Task: estimate the GGA-PBE result for tetragonal Ba2HfZrO6 (No. 123) (uniaxial [001] strain of +1.5%).
Answer: computed lowest direct bandgap 3.584 eV

Q: What does HSE06@PBE give for perovskite CsCdF3 (biaxially strained by +1% in the (001) plane)?
A: The computed lowest direct bandgap is 6.526 eV.

Task: estimate the PBEsol0 result for diamond cubic Si.
Answer: computed lowest direct bandgap 3.951 eV
In the lab, it shows a smallest direct gap of 3.48 eV.

Q: What does r²SCANh give for LT-TiPtGe (uniaxial [001] strain of +1.6%)?
A: The computed lowest direct bandgap is 2.465 eV.

Task: estimate the GW (G0W0@LDA) result for trigonal MoSeS (No. 164).
Answer: computed lowest direct bandgap 1.989 eV

Q: What does HSE06@PBE give for a sheet of Zn2NBr (strained +1% along both in-plane axes)?
A: The computed lowest direct bandgap is 1.785 eV.

Q: What does PBE0 give for orthorhombic SiGe (No. 62) (uniaxial [010] strain of +3%)?
A: The computed lowest direct bandgap is 1.165 eV.

Task: estimate the GGA-PBE result for a sheet of W2S3Se.
Answer: computed lowest direct bandgap 1.748 eV

Task: estimate the GGA-PBE result for ScY2AlO6 (R3).
Answer: computed lowest direct bandgap 4.482 eV

Q: What does r²SCAN+D3(BJ) give for rhombohedral YAl3O6 (No. 146)?
A: The computed lowest direct bandgap is 5.937 eV.

Task: estimate the r²SCAN+D3(BJ)-ATM result for tetragonal KBa4Bi3O (No. 140).
Answer: computed lowest direct bandgap 1.152 eV

Task: estimate the MS2 result for MoWTe4 (P-6m2).
Answer: computed lowest direct bandgap 0.927 eV

Q: What does HSE06@PBE give for cubic Ca2HfSnO6 (No. 225) (under 4.5 GPa)?
A: The computed lowest direct bandgap is 5.625 eV.

Task: estimate the HSEsol result for orthorhombic W2Se3Te (No. 26).
Answer: computed lowest direct bandgap 1.485 eV

Task: estimate the PBE+D3(BJ) result for trigonal Te (+1.6% axial strain along [11-20] at fixed cross-section) (remark: doubtful: the gap is so narrow that the bands may be crossed or inverted).
Answer: computed lowest direct bandgap 0.039 eV
Experimentally, unstrained Te (trigonal, P3121) has a band gap of 0.32 eV (quoted from earlier literature).

Task: estimate the GGA-PBEsol result for rhombohedral BaMgSe2 (No. 166) (under 6 GPa).
Answer: computed lowest direct bandgap 2.171 eV

Task: estimate the GGA-PBE result for rock-salt PbTe (No. 225).
Answer: computed lowest direct bandgap 0.781 eV
Experiment gives it a smallest direct gap of 0.32 eV (rocksalt, 300 K, direct).

Task: estimate the GW (G0W0@PBEsol) result for rhombohedral Li2GeWO6 (No. 148) (biaxially strained by +3.6% in the (10-10) plane).
Answer: computed lowest direct bandgap 4.078 eV

Q: What does HSE06@PBE give for tetragonal GaAlN2 (No. 123) (uniaxial [001] strain of -1%)?
A: The computed lowest direct bandgap is 3.105 eV.

Task: estimate the GGA-PBE result for rhombohedral PbCdSeTe (No. 160) (biaxially strained by -1% in the (0001) plane) (remark: doubtful: the gap is so narrow that the bands may be crossed or inverted).
Answer: computed lowest direct bandgap 0.848 eV

Q: What does revTPSS give for rhombohedral Al2O3 (No. 160) (biaxially strained by +1.5% in the (0001) plane)?
A: The computed lowest direct bandgap is 3.841 eV.
Experimentally, unstrained Al2O3 (α, R-3c) has a band gap of 8.8 eV (300 K).

Task: estimate the GGA-PBE result for rhombohedral GaAlO3 (No. 146) (+2.25% biaxial strain in (0001), no Poisson relaxation).
Answer: computed lowest direct bandgap 3.168 eV
As measured, GaAlO3 (alloy, R-3c) has a band gap of 6.45 eV (film, XPS energy-loss onset).

Task: estimate the HSE06@PBE result for tetragonal MgZnO2 (No. 115) (-2.4% biaxial strain in (110), no Poisson relaxation).
Answer: computed lowest direct bandgap 3.760 eV
As measured, MgZnO2 (alloy, P63mc) has a band gap of 4.5 eV (film).

Task: estimate the GLLB-SC result for tetragonal Sr2HfZrO6 (No. 87) (biaxially strained by -1.5% in the (001) plane).
Answer: computed lowest direct bandgap 7.021 eV

Q: What does LAK give for hexagonal Y2O3 (No. 191)?
A: The computed lowest direct bandgap is 2.507 eV.
Measurements on Y2O3 (cubic, Ia-3) find a band gap of 5.6 eV.

Q: What does DFT-LDA give for monoclinic Ga3AlO6 (No. 8) (biaxially strained by +3% in the (001) plane)?
A: The computed lowest direct bandgap is 1.857 eV.
In the lab, Al0.5Ga1.5O3 (alloy, monoclinic beta, C2/m) shows a band gap of 5.15 eV (film, XPS energy loss onset).

Task: estimate the r²SCAN result for rhombohedral Rb2LiLuCl6 (No. 166) (using the Cs2LiLuCl6 cell parameters).
Answer: computed lowest direct bandgap 5.873 eV

Task: estimate the GGA-PBEsol result for monoclinic ZnCdGa4Se8 (No. 5).
Answer: computed lowest direct bandgap 1.045 eV

Q: What does GGA-PBEsol give for CsRbGeBr3I3 (C2) (on the lattice of CsRbSnBr3I3)?
A: The computed lowest direct bandgap is 0.210 eV.

Q: What does PBEsol+D3(BJ) give for cubic MgZnGa4O8 (No. 216)?
A: The computed lowest direct bandgap is 2.681 eV.
In experiments on Zn0.5Mg0.5Ga2O4 (alloy, spinel, Fd-3m), the band gap is 4.75 eV (single crystal).

Task: estimate the HSE06@PBE result for trigonal La2AlLuO6 (No. 156).
Answer: computed lowest direct bandgap 4.177 eV

Task: estimate the HSE06@PBE result for tetragonal Na2TaNbO6 (No. 123) (shear strain of +1.12% between the [001] and [100] directions).
Answer: computed lowest direct bandgap 3.886 eV